Computed values

With r2SCAN+rVV10, we obtain for stannite Ag<sub>2</sub>ZnGeSe<sub>4</sub> a V/N of 24.4 A^3/atom. Calculations on orthorhombic Ag<sub>2</sub>GeS<sub>3</sub> (space group Cmc2<sub>1</sub>) with r2SCAN+rVV10 yield a V/N of 21.9 A^3/atom. In experiments on it, the volume is 22.06 Å³/atom (diffraction).